Computed values

crystal	space group	case	theory	remark	result	measured
CuAu-I-type MnPt	-	(100) in-plane biaxial strain of +3%	DFT (PBEsol)	-	volume 14.5 Å³ per atom	unstrained MnPt (P4/mmm): volume = 14.66 Å³/atom (diffraction)
Al3CuNiPdZr3	#174	+1.5% (11-20) biaxial strain, out-of-plane dimension fixed	hybrid DFT (HSE06)	-	density of states within about 0.2 eV of the Fermi level 0.438 states/eV per atom; energy relative to the unstrained cell 7.085 meV/atom; mean in-plane stress, positive in tension 4.308 GPa	-
WMnSr2O6	#14	-	PBEsol+DMFT	not the ground state	largest lasting moment of a d shell in the paramagnet 4.762 μB; largest instantaneous moment of a d shell 4.786 μB	-
Co7Sn	Fm-3m	-	DFT (PBEsol)	-	spin polarisation near the Fermi level -67.43 %; shear modulus (Hill average) 82.89 GPa; Young's modulus (Hill average) 219.2 GPa; elastic constant C11 265.7 GPa; elastic constant C12 175.0 GPa; elastic constant C44 124.1 GPa	-